First-principles data

compound & symmetry & case & experiment & method & remark & result \\
\hline
MnGeTe2 & Pmmm, #47 & - & - & GGA-PBE & - & max. atomic spin moment ms 4.406 μB \\
Co2GeSi & Pmn21, #31 & - & - & LDA & - & max. atomic spin moment ms 0.000 μB \\
Sn2MnCa2O7 & P-421m, #113 & - & - & r²SCAN & - & max. atomic spin moment ms 4.450 μB \\
Cr4BaO8 & R-3, #148 & - & - & r²SCAN & - & max. atomic spin moment ms 2.950 μB \\
Ag2NiPd & Pmmm, #47 & magnetic moments reversed on every other (100) plane & - & GGA-PBEsol & - & max. atomic spin moment ms 0.000 μB \\
V2CaBaO6 & Cmcm, #63 & - & - & PBE+U & - & max. atomic spin moment ms 0.980 μB \\
cobalt(II) chloride & P-3m1, #164 & - & CoCl2 (rhombohedral, R-3m): ordered moment 3.1 μB (for Co, neutron diffraction) & HSEsol & - & max. atomic spin moment ms 2.657 μB \\
CrWO6 & P4/mmm, #123 & (001) in-plane biaxial strain of -1% & - & WC & doubtful & max. atomic spin moment ms 0.123 μB \\
VAgS2O8 & C2/m, #12 & - & - & r²SCAN & - & max. atomic spin moment ms 1.860 μB \\
TiFeLiO4 & C2, #5 & - & - & PBE+U & - & max. atomic spin moment ms 4.072 μB \\
Sr5VCr4O14 & P-3m1 & - & - & r²SCAN & - & max. atomic spin moment ms 2.700 μB \\
FeLiS2O8 & C2/m, #12 & 6 GPa & FeLiS2O8 (P21/c) at ambient pressure: ordered moment 4.33 μB (for Fe, 1.85 K, neutron powder diffraction) & PBEsol0 & - & max. atomic spin moment ms 4.270 μB \\
rutile manganese difluoride & P42/mnm, #136 & (001) in-plane biaxial strain of +3.6% & unstrained MnF2 (rutile, P42/mnm): ordered moment 5 μB (for Mn) & PW91 & not the ground state & max. atomic spin moment ms 4.697 μB; strain-induced change in total energy 11.69 meV per atom; mean in-plane stress (negative in compression) 3.777 GPa \\
AlFeLa2O6 & I4/m, #87 & (110) in-plane biaxial strain of +3% & - & LAK & - & max. atomic spin moment ms 4.141 μB \\
Cr3Ba4O10 & I4/mmm, #139 & - & - & r²SCAN & - & max. atomic spin moment ms 2.420 μB \\
NaLa2VO6 & C2/m & - & - & PBE+U & - & max. atomic spin moment ms 0.000 μB \\